{"compound": "MnPS3 (manganese thiophosphate)", "space_group": "C2/m", "method": "vdW-DF3-opt2", "atomic volume [Å³/atom]": 19.9}
{"compound": "MgCr2O4 (magnesium chromite)", "space_group": "Cmcm", "experimental value": "bulk modulus 185.4 GPa (with its pressure derivative fixed at 4, by x-ray diffraction under pressure)", "method": "vdW-DF2", "incompressibility [GPa]": 169}
{"compound": "KAl3(SO4)2(OH)6", "space_group": "R-3m", "experimental value": "volume 9.42 Å³/atom (diffraction)", "method": "revPBE", "atomic volume [Å³/atom]": 10.5}
{"compound": "Ge (germanium)", "experimental value": "highest zone-centre phonon 301 cm⁻¹ (diamond type, Raman scattering)", "method": "r²SCAN", "remark": "without LO-TO splitting", "ω_max(Γ) [cm⁻¹]": 297}
{"compound": "palladium silicide (Pd3Si)", "space_group": "Pnma", "method": "r2SCAN-L", "atomic volume [Å³/atom]": 14.8}
{"compound": "srebrodolskite (dicalcium ferrite)", "experimental value": "volume 12.38 Å³/atom (diffraction)", "method": "HSE06", "atomic volume [Å³/atom]": 12.4}
{"compound": "rock-salt BaTe", "space_group": "Fm-3m", "system": "on the r2SCAN+rVV10 structure", "method": "HSE06", "calculated E_g (direct) [eV]": 2.71}
{"compound": "K3Cu3Th2S7", "space_group": "Cmcm", "method": "PBEsol", "unit-cell parameter a [Å]": 4.002, "lattice constant b [Å]": 14.054, "cell length c [Å]": 24.367}